crystal, space group, measured, theory, remark, highest Γ-point phonon frequency [cm⁻¹]
LiAsF6, Fm-3m, "LiAsF6 (R-3): highest zone-centre phonon 712 cm⁻¹ (powder, infrared absorption)", r²SCAN, without LO-TO splitting, 704